Calculated properties

formula & space group & system & functional & remark & result & expt. \\
\hline
trigonal PbNi$_2$Br$_6$ & P-31m, #162 & - & r2SCAN+rVV10+SOC & - & net magnetic moment μ 0.4 μB/atom & - \\
orthorhombic ThSeF$_2$ & Pmmn, #59 & - & HSE06 & - & calculated electronic band gap 3.5 eV & - \\
tetragonal FeRh$_4$AgGa$_2$ & P4/mmm, #123 & - & PET-OMat-S (machine-learned potential) & - & formation enthalpy -0.3 eV per atom & - \\
tetragonal ZrNH & P4$_2$22, #93 & - & r²SCAN & - & crystal density 5.273 g cm⁻³; mean nearest-neighbor separation 2.173 Å; a-axis length 5.136 Å; cell length c 5.074 Å & - \\
monoclinic NaZrPO$_5$ & C2/c, #15 & +1.2% biaxial strain in the (001) plane & HSE06 & - & calculated smallest direct gap 5.905 eV; median optical transition energy 11.96 eV & - \\
tetragonal TaIr$_3$Ga$_2$ & P4/mmm, #123 & at 5 GPa & r²SCAN & - & stiffness matrix element C33 425.5 GPa; stiffness matrix element C44 139.2 GPa; ν$_H$ 0.308; polycrystalline P-wave velocity 5.139 km/s; isotropic aggregate V$_S$ 2.706 km/s; θ$_D$ from elastic constants 372.1 K & - \\
tetragonal Ti$_5$Mo$_4$Ni & P4/mmm, #123 & - & r²SCAN & - & formation enthalpy -0.1 eV per atom & - \\
tetragonal Hf$_4$Ru$_5$Zn & P4/mmm, #123 & - & vdW-DF3-opt1 & - & volume per atom 16 Å³ per atom & - \\
trigonal MgCdHg$_2$Se$_4$ & P3m1, #156 & P3m1 order with 40% unlike pairs & PBEsol & - & energy per atom referenced to the P3m1-ordered phase with 20% unlike pairs 2.484 meV/atom & - \\
rhombohedral ZnGeO$_3$ & R32, #155 & - & SevenNet-l3i5 (machine-learned potential) & - & B$_0$ 180 GPa & - \\
In7GaSe4S4 & P3m1 & +1.5% uniaxial strain along [0001], other dimensions held & PET-OMat-S+D3(BJ) (machine-learned potential) & - & strain energy per atom 0.691 meV/atom; uniaxial stress (tension positive) 0.515 GPa & - \\
VOBr2 & Immm & spins alternating (110) planes & r2SCAN+D3(BJ) & - & net magnetic moment μ 0.0 μB/atom & - \\
Cd4SeSPo2 & C2 & - & HSE06 & - & volume per atom 32 Å³ per atom & - \\
Hf2ZrN2 & R3m & at 2.5 GPa & r²SCAN & - & ΔV/V$_0$ -1.125 % & - \\
rhombohedral InTi$_2$C & R-3m, #166 & - & PBEsol & - & volume per atom 15 Å³ per atom & - \\
monoclinic HfZrTi$_2$S$_4$Se$_4$ & C2/m, #12 & at 4 GPa & GFN1-xTB (tight binding) & doubtful: it relaxed to a cell whose proportions differ from the given one's by over 8% & volume per atom 19 Å³ per atom & - \\
trigonal Sn$_5$SiGe$_6$ & P3m1, #156 & - & PET-OMAD-S (machine-learned potential) & - & stiffness matrix element C44 22.56 GPa; ν$_H$ 0.287; calculated Vickers hardness (empirical relation) 3.907 GPa; polycrystalline P-wave velocity 4.021 km/s; isotropic aggregate V$_S$ 2.196 km/s; θ$_D$ from elastic constants 242.2 K & - \\
rhombohedral MgV$_2$ZrO$_6$ & R3, #146 & spins ferromagnetic & TASK & - & maximum spin magnetic moment on a single atom 2.029 μ_B & - \\
ZnGa2S2TeSe & P1 & +1.6% uniaxial strain along [001] & SCAN & - & lowest photon energy hν with α ≥ 10 μm⁻¹ 2.696 eV; reflectance (589 nm) 26.04 %; real refractive index (589 nm) 3.080; extinction coefficient at 589 nm 0.109; real refractive index (193 nm) 2.115; extinction coefficient at 193 nm 2.130 & - \\
rhombohedral PbZn$_3$Se$_4$ & R3m, #160 & - & r²SCAN & - & volume per atom 26 Å³ per atom & - \\
calcium ferrite-type CaAl$_2$O$_4$ & - & at 4 GPa & CHGNet 0.3.0 (machine-learned potential) & - & volume per atom 9 Å³ per atom & CaAl2O4 (P21/c) at ambient pressure: volume 12.73 Å³/atom (diffraction) \\
orthorhombic TiMo$_5$NiPt & Pmm2, #25 & - & r²SCAN & - & volume per atom 15 Å³ per atom & - \\
MoReS2Te2 & Imm2 & -1.6% biaxial strain in the (001) plane & r²SCAN & - & a-axis length 6.913 Å; b-axis length 7.232 Å; cell length c 10.48 Å; crystal density 7.625 g cm⁻³; mean nearest-neighbor separation 2.488 Å; shortest bond length from Te to its first coordination sphere 2.782 Å & - \\
tetragonal Mn$_5$ZnGa$_4$ & P4/mmm, #123 & - & SevenNet-0 (machine-learned potential) & - & stiffness matrix element C44 61.80 GPa; ν$_H$ 0.328; polycrystalline P-wave velocity 4.467 km/s; isotropic aggregate V$_S$ 2.259 km/s; θ$_D$ from elastic constants 317.3 K & - \\
trigonal H$_2$Pb$_2$O$_3$ & P-3m1, #164 & - & LDA & - & formation enthalpy -1.2 eV per atom & - \\
Rh3Ru5 & I-4m2 & - & r²SCAN & - & electronic DOS in a window of about ±0.2 eV centered on the Fermi energy 0.995 states/eV per atom & - \\
tetragonal ScTiCu & P4/nmm, #129 & - & PBEsol & - & volume per atom 17 Å³ per atom & - \\
rhombohedral CsCuF$_6$ & R-3, #148 & on the lattice of CsAuF6 & PBEsol & doubtful & effective mass of electrons 3.82 m₀ & - \\
orthorhombic Co$_3$Ni & Pmmn, #59 & - & SevenNet-l3i5 (machine-learned potential) & - & Hill shear modulus 71.34 GPa; E$_{Hill}$ 184.3 GPa; ν$_H$ 0.291; polycrystalline P-wave velocity 5.178 km/s; isotropic aggregate V$_S$ 2.809 km/s; θ$_D$ from elastic constants 422.0 K & - \\
hexagonal MgTl$_2$P$_2$ & P6$_3$/mmc, #194 & - & PBEsol & without LO-TO splitting & maximum zone-center phonon frequency (no LO-TO splitting) 229 cm⁻¹ & - \\
tetragonal YRh$_2$B$_2$C & I4/mmm, #139 & at 20 GPa & HSE06 & - & volume per atom 11 Å³ per atom & - \\
orthorhombic FePd$_3$Au & Cmcm, #63 & - & EAM (force field) & - & volume per atom 15 Å³ per atom & - \\